Calculated properties

Within r2SCAN, Ni2PdCuIn2 (space group P-6m2, #187) is found to have a heat of formation of -0.07 eV per atom. Within vdW-DF-C09, AsSbSTe2 (space group Cm, #8) is found to have a heat of formation of -0.01 eV per atom. BaFeSeO6 (space group P312, #149) was studied in PBEsol (remark: doubtful: two programs disagree under PBEsol), where its heat of formation equals -1.58 eV per atom. Zn2ScPN4 (space group I-4, #82) was studied in RPA@r2SCAN (remark: doubtful: it includes the strain energy of another functional's geometry), where its heat of formation equals -0.78 eV per atom. Within r2SCAN-L, Ti3Ir3Ge2Si (space group P-62m, #189) (remark: doubtful: it includes the strain energy of another functional's geometry) is found to have a heat of formation of -0.78 eV per atom. DyCu2Si2 (space group I4/mmm, #139) was studied in PET-OMat-S (machine-learned potential), where its heat of formation equals -0.60 eV per atom. Cd5Se4Te (space group R3m) was studied in PET-MAD-S 1.6 (machine-learned potential), where its heat of formation equals -0.72 eV per atom. Sr2YFe3O9 (space group P-3m1, #164) was studied in PBEsol, where its heat of formation equals -2.23 eV per atom. Mg2Zr2NiPdIn2 (space group P-4m2, #115) was studied in r2SCAN, where its heat of formation equals -0.34 eV per atom. Within MS-B86bl, Hf6Sb2As (space group P-62m, #189) (remark: doubtful: it includes the strain energy of another functional's geometry) is found to have a heat of formation of -0.60 eV per atom. Ca2IrInO6 (space group C2/m, #12) was studied in PBEsol, where its heat of formation equals -1.93 eV per atom. Hf2Rh (space group I4/mmm, #139) was studied in HSE06 (remark: doubtful: it includes the strain energy of another functional's geometry), where its heat of formation equals -0.74 eV per atom. In experiments on Hf2Rh (Fd-3m), the formation enthalpy is -201 kJ/mol (give or take 0.016). Within PBEsol, CdSiAs2 (space group Amm2, #38) is found to have a heat of formation of 0.04 eV per atom. When CdSiAs2 (I-42d) is measured, the formation enthalpy is -74.5 kJ/mol. Within LDA, Ga5AlP5As (space group P3m1, #156) (remark: doubtful: it includes the strain energy of another functional's geometry) is found to have a heat of formation of -0.40 eV per atom. Within SCAN+rVV10, kesterite MgCu2SnSe4 (remark: doubtful: it includes the strain energy of another functional's geometry) is found to have a heat of formation of -0.56 eV per atom. SnGeSe2 (space group C2, #5) was studied in PBEsol (remark: doubtful: it includes the strain energy of another functional's geometry), where its heat of formation equals -0.36 eV per atom. Within HSE06, SrY2S3 (space group P-3m1, #164) (P3m1 order with 17% unlike pairs) (remark: doubtful: it includes the strain energy of another functional's geometry) is found to have a heat of formation of -2.20 eV per atom. W3Ir (space group Pm-3n, #223) was studied in MACE-MPA-0 (machine-learned potential), where its heat of formation equals -0.06 eV per atom. MgHg2ZnTe4 (space group R3m) (R3m order with 10% unlike pairs) was studied in r2SCAN, where its heat of formation equals -0.48 eV per atom. Mn2Zr2CGe2 (space group I4/mmm, #139) was studied in PBEsol, where its heat of formation equals -0.66 eV per atom. Within PBEsol, MoTa2Nb4 (space group C2/m, #12) is found to have a heat of formation of -0.05 eV per atom. Within PBEsol, V4GaGe (space group P4/mmm, #123) is found to have a heat of formation of -0.30 eV per atom. Within PBEsol, ZrTi3Pt4In2Sb2 (space group C2) is found to have a heat of formation of -0.81 eV per atom. Within rVV10, C7H6FN3O4S2 (space group P1, #1) is found to have a heat of formation of -0.41 eV per atom. Ru7Co (space group R-3m, #166) was studied in BEEF-vdW (remark: doubtful), where its heat of formation equals 0.40 eV per atom. Within RPA@r2SCAN, ScHfZr2N4 (space group P2/m, #10) (remark: doubtful: it includes the strain energy of another functional's geometry) is found to have a heat of formation of -1.91 eV per atom. GaB2N2As (space group Fmm2, #42) was studied in LAK (remark: doubtful: it includes the strain energy of another functional's geometry), where its heat of formation equals -0.35 eV per atom. MgCdS2 (space group Pmc2_1, #26) was studied in HSE06, where its heat of formation equals -1.15 eV per atom. ZrPtS4 (space group I4_1md, #109) was studied in r2SCAN, where its heat of formation equals -0.83 eV per atom. Within MACE-MPA-0 (machine-learned potential), Ru7Ge4 (space group Imm2) is found to have a heat of formation of -0.05 eV per atom. Within SCAN, TaMo3 (space group Fm-3m, #225) is found to have a heat of formation of -0.12 eV per atom. Cu2InBi2 (space group P2_1/m, #11) was studied in r2SCAN (remark: doubtful: it includes the strain energy of another functional's geometry), where its heat of formation equals 0.15 eV per atom.